First-principles data

r²SCAN, at 300 K with vibrations gives YHf2N3 [P-3m1] an equilibrium volume at 300 K (r2SCAN + phonons) of 12.54 Å^3/atom.

r²SCAN, at 300 K with vibrations predicts that C3N2Zr5 [R-3m, No. 166] has an equilibrium volume at 300 K (r2SCAN + phonons) of 12.80 Å^3/atom.

r²SCAN, at 300 K with vibrations predicts that corundum-type Mg4O9Ta2 has an equilibrium volume at 300 K (r2SCAN + phonons) of 10.90 Å^3/atom. In experiments on Mg4O9Ta2 (P-3c1), the volume is 10.82 Å³/atom (diffraction).

r²SCAN, at 300 K with vibrations predicts that orthorhombic LaO3Sc [Pnma, No. 62] has an equilibrium volume at 300 K (r2SCAN + phonons) of 13.46 Å^3/atom. In experiments on LaO3Sc (Pnma), the volume is 13.31 Å³/atom (diffraction).

r²SCAN+rVV10, at 300 K with vibrations gives Ba3In2O6 [I4/mmm, No. 139] an equilibrium volume at 300 K (r2SCAN + phonons) of 17.40 Å^3/atom. Measurements on it find a volume of 17.33 Å³/atom (diffraction).

r²SCAN+rVV10, at 300 K with vibrations predicts that Bi6WO12 [R-3] has an equilibrium volume at 300 K (r2SCAN + phonons) of 15.31 Å^3/atom.

r²SCAN, at 300 K with vibrations gives Co2O4Zn [Fd-3m, No. 227] an equilibrium volume at 300 K (r2SCAN + phonons) of 9.44 Å^3/atom.

r²SCAN, at 300 K with vibrations predicts that C2NbTi [I41/amd, No. 141] has an equilibrium volume at 300 K (r2SCAN + phonons) of 10.81 Å^3/atom.